First-principles data

According to DFT (r2SCAN), Ba2CdB2O6 (C2/m) (+3% uniaxial strain along [010]) has an a-axis lattice constant of 9.599 Å, a cell parameter along the b axis of 5.536 Å, a unit-cell parameter c of 6.481 Å, a density of 5.540 g/cm^3, a mean nearest-neighbour distance of 1.714 Å and a shortest Ba–X distance (X in the first shell) of 2.738 Å. Experimentally, Ba2CdB2O6 (C2/m) has a = 9.63 Å (on the paper's own axes).
At the DFT (r2SCAN) level, Sc<sub>2</sub>ZrPt<sub>3</sub> (Immm) shows an a-axis lattice constant of 3.441 Å, a cell parameter along the b axis of 4.319 Å, a unit-cell parameter c of 15.15 Å, a density of 11.30 g/cm^3, a mean nearest-neighbour distance of 2.740 Å and a mean interatomic distance between platinum and its 9 nearest neighbouring atoms of 2.873 Å.
According to hybrid DFT (HSE06), Cd3Zn2Se2Te3 (Imm2) (+2% biaxial strain in the (010) plane) has an a-axis lattice constant of 4.470 Å, a cell parameter along the b axis of 4.331 Å, a unit-cell parameter c of 31.82 Å, a density of 5.439 g/cm^3, a mean nearest-neighbour distance of 2.688 Å and a shortest Te–X distance (X in the first shell) of 2.667 Å.
At the DFT (r2SCAN) level, PtCs$_2$Cl$_2$Br$_2$ (Pmm2) shows an a-axis lattice constant of 4.840 Å, a cell parameter along the b axis of 7.594 Å, a unit-cell parameter c of 7.586 Å, a density of 4.118 g/cm^3 and a mean nearest-neighbour distance of 2.714 Å.
According to HSE06+D3, C<sub>3</sub>BrN (P2<sub>1</sub>/m) (at 1 GPa) has an a-axis lattice constant of 5.059 Å, a cell parameter along the b axis of 6.121 Å, a unit-cell parameter c of 5.965 Å, a density of 2.353 g/cm^3, a mean nearest-neighbour distance of 1.299 Å and a shortest C–X distance (X in the first shell) of 1.159 Å.
At the hybrid DFT (HSE06) level, monoclinic Ga<sub>2</sub>S<sub>3</sub> (Cc) (-1.5% uniaxial strain along [010]) shows an a-axis lattice constant of 11.39 Å, a cell parameter along the b axis of 6.401 Å, a unit-cell parameter c of 7.091 Å, a density of 3.538 g/cm^3 and a mean transverse strain ε<sub>trans</sub> of 0.340 %. In the lab, Ga2S3 (monoclinic ordered metal-deficient zinc blende, Cc) shows a = 11.117 Å (Cc setting, powder XRD, on the paper's own axes). In the lab, unstrained Ga2S3 (α, monoclinic, Cc) shows a density of 3.74 g/cm³.
At the r2SCAN+D3(BJ) level, Sb<sub>2</sub>S<sub>3</sub> (P2<sub>1</sub>/c) (+0.8% biaxial strain in the (010) plane) shows an a-axis lattice constant of 4.286 Å, a cell parameter along the b axis of 9.776 Å, a unit-cell parameter c of 13.26 Å, a density of 4.278 g/cm^3, a mean nearest-neighbour distance of 2.466 Å and a shortest Sb–X distance (X in the first shell) of 2.436 Å. As measured, unstrained Sb2S3 (black, Pnma) has a density of 4.64 g/cm³ (298 K).
According to DFT (r2SCAN), CoGe (Pnma) has an a-axis lattice constant of 5.354 Å, a cell parameter along the b axis of 3.145 Å, a unit-cell parameter c of 6.094 Å, a density of 8.516 g/cm^3, a mean nearest-neighbour distance of 2.324 Å and a mean interatomic distance between cobalt and its 6 nearest neighbouring atoms of 2.383 Å. Experimentally, CoGe (Ni3Sn4 type, C2/m) has a density of 8.24 g/cm³ (pycnometric).